compound  space group  system  functional  volume per atom [A^3/atom]  measured
Hf3Nb4C5  P-1  -  r²SCAN  13.6  -
ScCo₂  P6₃/mmc, no. 194  -  r²SCAN  13.8  ScCo2 (Fd-3m): volume = 13.63 Å³/atom (diffraction)
K₅Na₂₄  Cmmm, no. 65  -  r²SCAN  45.0  -
Fe₂Pt₃Al  P2₁/m, no. 11  -  r²SCAN  14.0  -
Ti26CuC26  Fm-3m  no spin  r²SCAN  10.3  -
NaScSnO₄  Pmc2₁, no. 26  -  r²SCAN  11.9  -
Ac₆AgS₅  P4/mmm, no. 123  -  r²SCAN+rVV10  29.2  -
Sm₃AlS₆  Cmc2₁, no. 36  -  r²SCAN  24.0  -
NaTa₃N₄  P6₃/mmc, no. 194  treated as non-magnetic  r²SCAN  11.2  -
LiSiSe₂  P-1, no. 2  -  r²SCANh  23.2  -
Lu2SeS2  R-3m  -  rev-vdW-DF2  24.9  -
orthorhombic cadmium metastannate  -  -  r²SCAN  12.1  -
Cs11Sb3O13  Pm  -  r²SCAN  29.4  -
Rb4La4Ta6ReSbO28  P1  -  r²SCANh  15.2  -
B2 PtAl  -  -  r²SCAN  14.4  -
Ti₉C₆Bi₂  C2/m, no. 12  -  r²SCAN  14.0  -
Li₃IrPt₄  P3m1, no. 156  -  r²SCAN+rVV10  13.9  -
Sr3MgHfN4  Pnna  -  r²SCAN+rVV10  17.6  -
Pb₂OsO₆  Fm-3m, no. 225  -  r²SCAN  13.8  -
Li3Ni2SbO6  Fddd  -  r²SCAN+U  9.3  Li3Ni2SbO6 (C2/m): volume = 9.40 Å³/atom (298 K, diffraction)
Ac₂Th₂O₇  Fd-3m, no. 227  -  r²SCAN+rVV10  17.5  -
NaGe2N3  Cmc21  -  r²SCAN  12.2  -
La11YRu36Si23C  Amm2  -  r²SCAN  16.5  -
Lu₃SeS  P4/nmm, no. 129  -  r²SCAN+D4  22.8  -
ScHf₈TiN₁₂  C2/m, no. 12  -  LDA  11.7  -
W₄Al  R-3m, no. 166  -  r²SCAN  15.7  -
Ba₄Ti₆HO₁₃  I4/mmm, no. 139  -  r²SCAN  12.7  -
MoIr₂  Cmcm, no. 63  -  r²SCAN  14.5  -
Hf₉ZrInGa₃C₆Sb  P3m1, no. 156  -  r²SCAN  16.3  -
BeGa₄P₄Se  Pmn2₁, no. 31  -  r²SCAN  19.7  -
Zr₂SnO₆  P4₂/mnm, no. 136  -  HSE06  12.5  -
LiTi₂Ta₆Nb₁₀C₁₅S₆  C2/m, no. 12  -  r²SCAN  12.9  -